[r²SCAN0] cubic MgO (magnesium oxide) in Fm-3m, No. 225: isotropic shear modulus = 144 GPa, polycrystalline elastic modulus E = 340 GPa, aggregate Poisson's ratio = 0.182, stiffness matrix element C11 = 334 GPa, stiffness matrix element C12 = 99.7 GPa, stiffness matrix element C13 = 99.7 GPa [measured: shear modulus = 130.8 GPa (periclase, 298 K), Young's modulus = 310 GPa (ceramic, 298 K), Poisson's ratio = 0.18 (298 K), C11 = 291 GPa (single crystal), C12 = 95.4 GPa (single crystal, 298 K, adiabatic)]
[r²SCAN+D4] NaCl-type RbBr: isotropic shear modulus = 7.24 GPa, polycrystalline elastic modulus E = 18.7 GPa, aggregate Poisson's ratio = 0.288, stiffness matrix element C11 = 36.4 GPa, stiffness matrix element C12 = 3.7 GPa, stiffness matrix element C13 = 3.7 GPa [measured: shear modulus = 6.35 GPa (rock salt, single crystal, 300 K, Hill average of measured single-crystal constants, ultrasonic pulse), Young's modulus = 16.71 GPa (NaCl structure, polycrystal, 298 K, Voigt-Reuss-Hill average of single-crystal constants, from single-crystal elastic constants), Poisson's ratio = 0.298 (rock salt, single crystal, 295 K, Hill average of single-crystal constants, ultrasonic pulse), C11 = 31.7 GPa (rock-salt, single crystal, 300 K), C12 = 4.74 GPa (4.2 K)]
[revPBE] CaSnSiO5 in C2/c: isotropic shear modulus = 53.0 GPa, polycrystalline elastic modulus E = 135 GPa, aggregate Poisson's ratio = 0.278, stiffness matrix element C11 = 136 GPa, stiffness matrix element C12 = 62.5 GPa, stiffness matrix element C13 = 51.4 GPa
[BLYP] rock-salt NaI: isotropic shear modulus = 7.26 GPa, polycrystalline elastic modulus E = 18.4 GPa, aggregate Poisson's ratio = 0.266, stiffness matrix element C11 = 22.6 GPa, stiffness matrix element C12 = 8.3 GPa, stiffness matrix element C13 = 8.3 GPa [measured: shear modulus = 8.4 GPa, Young's modulus = 22 GPa, Poisson's ratio = 0.271 (rock salt, single crystal, 295 K, Hill average of single-crystal constants, ultrasonic pulse), C11 = 30.2 GPa (rocksalt), C12 = 8.8 GPa (NaCl structure, single crystal, 298 K, adiabatic, ultrasonic)]
[DFT (LDA)] rock-salt NiO: isotropic shear modulus = 76.0 GPa, polycrystalline elastic modulus E = 207 GPa, aggregate Poisson's ratio = 0.363, stiffness matrix element C11 = 430 GPa, stiffness matrix element C12 = 163 GPa, stiffness matrix element C13 = 163 GPa [measured: shear modulus = 84 GPa (298 K, fully dense), Young's modulus = 220 GPa (298 K, fully dense), Poisson's ratio = 0.28 (single crystal, 298 K), C11 = 270 GPa, C12 = 125 GPa]
[RPBE] hexagonal NiS: isotropic shear modulus = 23.8 GPa, polycrystalline elastic modulus E = 65.7 GPa, aggregate Poisson's ratio = 0.383, stiffness matrix element C11 = 147 GPa, stiffness matrix element C12 = 84.5 GPa, stiffness matrix element C13 = 57.3 GPa
[r²SCAN+rVV10] face-centered cubic Ir: isotropic shear modulus = 247 GPa, polycrystalline elastic modulus E = 613 GPa, aggregate Poisson's ratio = 0.240, stiffness matrix element C11 = 655 GPa, stiffness matrix element C12 = 261 GPa, stiffness matrix element C13 = 261 GPa [measured: shear modulus = 210 GPa (fcc, 298 K, annealed), Young's modulus = 528 GPa, Poisson's ratio = 0.26 (fcc, 293 K), C11 = 590 GPa (fcc), C12 = 242 GPa (fcc, 298 K)]
[AM05] MAX-phase Ti2AlN: isotropic shear modulus = 126 GPa, polycrystalline elastic modulus E = 303 GPa, aggregate Poisson's ratio = 0.198, stiffness matrix element C11 = 333 GPa, stiffness matrix element C12 = 73.8 GPa, stiffness matrix element C13 = 95.8 GPa [measured: shear modulus = 124 GPa (MAX phase, hexagonal), Young's modulus = 286 GPa (MAX phase, hexagonal), Poisson's ratio = 0.238 (ultrasonic pulse echo)]
[LAK] Be4B in P4/nmm: isotropic shear modulus = 163 GPa, polycrystalline elastic modulus E = 354 GPa, aggregate Poisson's ratio = 0.0857, stiffness matrix element C11 = 394 GPa, stiffness matrix element C12 = -18.9 GPa, stiffness matrix element C13 = 51.0 GPa [measured: shear modulus = 135 GPa (ceramic, contains BeO and BeB2 impurities, some porosity), Poisson's ratio = 0.094 (ceramic, 1.5% voids)]
[PBE+D3] LiGaO2 in Pna21: isotropic shear modulus = 47.2 GPa, polycrystalline elastic modulus E = 121 GPa, aggregate Poisson's ratio = 0.281, stiffness matrix element C11 = 172 GPa, stiffness matrix element C12 = 71.4 GPa, stiffness matrix element C13 = 54.7 GPa
[optB88-vdW] sillenite Bi12TiO20: isotropic shear modulus = 32.1 GPa, polycrystalline elastic modulus E = 81.6 GPa, aggregate Poisson's ratio = 0.271, stiffness matrix element C11 = 122 GPa, stiffness matrix element C12 = 28.0 GPa, stiffness matrix element C13 = 28.0 GPa [measured: C11 = 112 GPa (295 K, piezoelectric resonance), C12 = 26 GPa (295 K, piezoelectric resonance)]
[r²SCAN+rVV10] wurtzite CdS: isotropic shear modulus = 15.8 GPa, polycrystalline elastic modulus E = 43.8 GPa, aggregate Poisson's ratio = 0.384, stiffness matrix element C11 = 85.3 GPa, stiffness matrix element C12 = 55.2 GPa, stiffness matrix element C13 = 47.9 GPa [measured: shear modulus = 15 GPa (hexagonal, polycrystal, 293 K), Young's modulus = 41 GPa (polycrystal, 298 K), Poisson's ratio = 0.38, C11 = 83.1 GPa (greenockite, single crystal, 298 K, constant electric field), C12 = 58.1 GPa (hexagonal, single crystal), C13 = 51 GPa]
[SCAN] perovskite KZnF3: isotropic shear modulus = 41.7 GPa, polycrystalline elastic modulus E = 108 GPa, aggregate Poisson's ratio = 0.298, stiffness matrix element C11 = 160 GPa, stiffness matrix element C12 = 53.9 GPa, stiffness matrix element C13 = 53.9 GPa [measured: shear modulus = 39.2 GPa (cubic perovskite, 295 K, Hill average of measured single-crystal elastic constants, ultrasonic pulse), Poisson's ratio = 0.289 (cubic perovskite, 295 K, Hill average of measured single-crystal elastic constants, ultrasonic pulse), C11 = 134.5 GPa, C12 = 52.7 GPa]
[DFT-PBEsol] Ta4AlC3 MAX phase: isotropic shear modulus = 158 GPa, polycrystalline elastic modulus E = 392 GPa, aggregate Poisson's ratio = 0.240, stiffness matrix element C11 = 477 GPa, stiffness matrix element C12 = 137 GPa, stiffness matrix element C13 = 150 GPa [measured: shear modulus = 132 GPa, Young's modulus = 324 GPa (β, 413 MAX phase), Poisson's ratio = 0.23 (β)]
[DFT-r2SCAN] lime (CaO): isotropic shear modulus = 82.0 GPa, polycrystalline elastic modulus E = 200 GPa, aggregate Poisson's ratio = 0.216, stiffness matrix element C11 = 232 GPa, stiffness matrix element C12 = 59.6 GPa, stiffness matrix element C13 = 59.6 GPa [measured: shear modulus = 80.59 GPa (lime, 298 K), Young's modulus = 181 GPa (polycrystal, 273 K), Poisson's ratio = 0.21 (300 K, isotropic average from elastic moduli), C11 = 221.89 GPa (rock salt, 298 K, sound velocities), C12 = 59 GPa (NaCl type, single crystal, 298 K)]
[BLYP] clinopyroxene LiCrGe2O6 in P2_1/c, No. 14: isotropic shear modulus = 54.5 GPa, polycrystalline elastic modulus E = 136 GPa, aggregate Poisson's ratio = 0.243, stiffness matrix element C11 = 176 GPa, stiffness matrix element C12 = 70.5 GPa, stiffness matrix element C13 = 54.7 GPa